Calculated properties

GGA-PBE run on In2GaSbAs2 (#156) finished: lattice constant a = 4.375 Å, lattice constant c = 10.71 Å, density = 5.337 g/cm³, mean distance to the nearest neighbour = 2.618 Å, shortest distance between two atoms = 2.499 Å
PBE+D3(BJ) run on Sn2SeS3 (#164) finished: lattice constant a = 7.421 Å, lattice constant c = 5.874 Å
r²SCAN run on BaTe2O6 (#11) finished: lattice constant a = 5.597 Å, lattice constant b = 7.363 Å, lattice constant c = 7.015 Å
GGA-PBE run on 3C-SiC (F-43m), Bi substituting for Si, 1 in 27 finished: lattice constant a = 4.418 Å, mean distance from the doped site to its 4 nearest neighbours = 2.148 Å, change in volume per atom = 2.171 %
GGA-PBEsol run on KLi4NbO5 (P-1), Mo substituting for Nb, 1 in 4 finished: lattice constant a = 5.749 Å, lattice constant b = 5.887 Å, lattice constant c = 8.190 Å, mean distance from the doped site to its 5 nearest neighbours = 1.934 Å, change in volume per atom = -0.147 %
PBE+D3(BJ) run on TiBr3 (P-1) finished: lattice constant a = 6.258 Å, lattice constant b = 6.305 Å, lattice constant c = 7.175 Å, density = 4.497 g/cm³, mean distance to the nearest neighbour = 2.544 Å, mean spacing of the layers = 6.194 Å; vs lab value: a = 6.424, b = 6.438, c = 7.236 Å (crystal structure determination, on the paper's own axes); TiBr3 (rhombohedral, R-3): density = 4.24 g/cm³ (X-ray diffraction)
r²SCAN run on CaSi2 (calcium silicide) (#12), Y dopant on a Ca site, 1 out of 12 finished: lattice constant a = 6.638 Å, lattice constant b = 3.833 Å, lattice constant c = 5.703 Å, mean distance from the doped site to its 8 nearest neighbours = 3.058 Å, change in volume per atom = -0.657 %
GGA-PBE run on SnSiGe2 (#156), As dopant on a Ge site (next to 4 Si), 1 out of 16 finished: lattice constant a = 4.186 Å, lattice constant c = 13.64 Å, mean distance from the doped site to its 4 nearest neighbours = 2.542 Å, change in volume per atom = 0.267 %
DFT-LDA run on cubic SrTiO3 (#221) finished: lattice constant a = 3.862 Å, density = 5.291 g/cm³, mean distance to the nearest neighbour = 2.091 Å, mean distance from Ti to its 6 nearest neighbours = 1.931 Å; vs lab value: a = 3.904 Å (cubic perovskite, 300 K, X-ray diffraction), density = 5.116 g/cm³ (cubic, single crystal, 293 K)
GGA-PBEsol run on GeSi11 (#156) finished: lattice constant a = 3.846 Å, lattice constant c = 19.05 Å
GGA-PBEsol run on Mg2SSe (#115) finished: lattice constant a = 4.099 Å, lattice constant c = 5.784 Å
GGA-PBE run on MoRu intermetallic (#187), Au dopant on a Ru site, 1 out of 18 finished: lattice constant a = 2.769 Å, lattice constant c = 4.459 Å, mean distance from the doped site to its 12 nearest neighbours = 2.799 Å, change in volume per atom = 0.568 %
DFT-LDA run on Hf4C3N (Pm-3m), B substituting for C, 1 in 12 finished: lattice constant a = 4.560 Å, mean distance from the doped site to its 6 nearest neighbours = 2.307 Å, change in volume per atom = 0.627 %
PBE+D3(BJ) run on δ-GaSe finished: lattice constant a = 3.779 Å, lattice constant c = 31.82 Å, density = 5.019 g/cm³, mean distance to the nearest neighbour = 2.467 Å, mean spacing of the layers = 7.955 Å; vs lab value: a = 3.755, c = 31.99 Å (δ, single crystal, X-ray diffraction); GaSe (hexagonal, layered): density = 5.03 g/cm³
GGA-PBE run on SiGe (#1), Mg dopant on a Si site (site 3 of 4), 1 out of 16 finished: lattice constant a = 4.022 Å, lattice constant b = 6.499 Å, lattice constant c = 7.418 Å, mean distance from the doped site to its 4 nearest neighbours = 2.593 Å, change in volume per atom = 0.985 %
GGA-PBE run on ZrTi3O8 (zirconium titanium oxide) (#21) finished: lattice constant a = 5.444 Å, lattice constant b = 10.02 Å, lattice constant c = 5.452 Å
r²SCAN run on LaCu2Ge2 (I4/mmm), Al substituting for Ge, 25% Al finished: lattice constant a = 4.243 Å, lattice constant c = 10.12 Å, mean distance from the doped site to its 5 nearest neighbours = 2.478 Å, change in volume per atom = 0.831 %
r²SCAN run on TiNbAlC (titanium niobium aluminum carbide) (#187), Cd dopant on an Al site (next to 6 Al and 6 Nb), 1 out of 8 finished: lattice constant a = 3.077 Å, lattice constant c = 13.97 Å, mean distance from the doped site to its 12 nearest neighbours = 3.003 Å, change in volume per atom = 1.145 %
GGA-PBEsol run on Ge5Si2C (#156) finished: lattice constant a = 3.769 Å, lattice constant c = 12.52 Å, density = 4.648 g/cm³, mean distance to the nearest neighbour = 2.262 Å, shortest distance between two atoms = 2.022 Å
rev-vdW-DF2 run on HfTaTe4 (hafnium tantalum telluride) (#10) finished: lattice constant a = 6.583 Å, lattice constant b = 3.793 Å, lattice constant c = 6.744 Å, density = 8.578 g/cm³, mean distance to the nearest neighbour = 2.827 Å, β of the conventional cell = 90.03 °
PBE+D3(BJ) run on TiSnSe4 (titanium tin selenide) (#12) finished: lattice constant a = 13.33 Å, lattice constant b = 3.631 Å, lattice constant c = 6.621 Å, density = 5.737 g/cm³, mean distance to the nearest neighbour = 2.598 Å, β of the conventional cell = 119.4 °
r²SCAN run on Hf6CN5 (#12) finished: lattice constant a = 13.97 Å, lattice constant b = 3.209 Å, lattice constant c = 6.404 Å, density = 13.70 g/cm³, mean distance to the nearest neighbour = 2.242 Å, β of the conventional cell = 103.3 °
GGA-PBEsol run on CoV2O6 (cobalt vanadium oxide) (#12) (remark: doubtful: this method may have relaxed the cell to another structure than the given one) finished: lattice constant a = 9.811 Å, lattice constant b = 3.270 Å, lattice constant c = 6.977 Å; vs lab value: a = 9.253, b = 3.504, c = 6.62 Å (300 K, neutron powder diffraction, on the paper's own axes)
rev-vdW-DF2 run on SnBiSbTe4 (R3m) finished: lattice constant a = 4.404 Å, lattice constant c = 41.68 Å